According to LAK, Ga₂LiPd [Fm-3m, #225] has a V/N of 15 Å3/atom. As measured, it has a volume of 13.87 Å³/atom (diffraction).

At the r2SCAN level, ordered CdS₀.₇₅Se₀.₂₅ [P3m1, #156] shows an electron band mass of 0.14 m0.

At the HSE06 level, an ultrathin sheet of ordered Sn₀.₅Ge₀.₅Bi₂Te₄ (ε = +2% along the shortest lattice translation, zero transverse strain) shows a theoretical minimum direct energy gap of 1.258 eV.

At the PBEsol level, rock-salt ZrC [Fm-3m] shows a V/N of 13 Å3/atom. In experiments on it, the volume is 12.98 Å³/atom (298 K, diffraction).

At the AM05 level, CrMnP₈ [C2, #5] shows a total magnetic moment per atom of 0.1 μB per atom.

At the GFN1-xTB (tight binding) level, ordered Sn₀.₂₅Si₀.₂₅Ge₀.₅ [Pm, #6] (under +3% shear between [001] and [010]) shows an E_strain of 1.990 meV atom⁻¹ and a τ of 0.836 GPa.

At the HSE06 level, sinoite (disilicon dinitride oxide) (under uniaxial strain of -2% in the [100] direction) shows a theoretical minimum direct energy gap of 6.592 eV.

According to PET-OMat-S (machine-learned potential), Al₃As₄In₃P₂ [Cm, #8] ((010) biaxial strain, ε = -0.8%) has an E_strain of 1.279 meV atom⁻¹ and a mean in-plane stress σ∥ (positive = tensile) of -1.008 GPa.

At the SevenNet-l3i5 (machine-learned potential) level, CoRh [P-6m2, #187] shows a GH of 73.89 GPa, an E_VRH of 195.6 GPa, a single-crystal elastic constant C11 of 269.3 GPa, a single-crystal elastic constant C12 of 136.2 GPa, a single-crystal elastic constant C13 of 123.4 GPa and a single-crystal elastic constant C33 of 366.8 GPa.

According to PBEsol, Cu₃Ru₂ [R-3m, #166] ((0001) biaxial strain, ε = -1.5%) has a V/N of 12 Å3/atom.

At the PET-MAD-S 1.6 (machine-learned potential) level, ordered Hf₀.₂₅Zr₀.₂₅Ti₀.₅Si₂ [Cm, #8] (at p = 6 GPa) shows a V/N of 15 Å3/atom.

At the PBE level, macedonite (lead(II) titanate) ((001) biaxial strain, ε = -1.6%) (remark: doubtful: it relaxed to a cell whose proportions differ from the given one's by over 8%) shows an E_strain of 3.820 meV atom⁻¹ and a mean in-plane stress σ∥ (positive = tensile) of -2.748 GPa.

At the PBEsol level, InO₃Sc [R-3c, #167] shows a formation energy per atom of -2.5 eV/atom.

According to RPBE, S₅TaV [I4mm, #107] has a density of states within about 0.2 eV of the Fermi energy of 0.586 states/eV per atom.

According to r2SCAN, a sheet of Zr3SSe3Te2 has an average nearest-neighbour interatomic distance of 2.696 Å, a distance between the outermost atomic planes of 3.384 Å, an a of 3.865 Å, a unit-cell parameter b of 20.07 Å and an average distance from the Zr site to its 6 nearest neighbors of 2.750 Å.

According to r2SCAN+SOC, InSe [I4/mcm] (on the lattice of InTe) (remark: without LO-TO splitting) has a top zone-centre optical mode of 214 1/cm. In the lab, unstrained InSe (gamma (layered), R3m) shows a highest zone-centre phonon of 227 cm⁻¹ (Raman).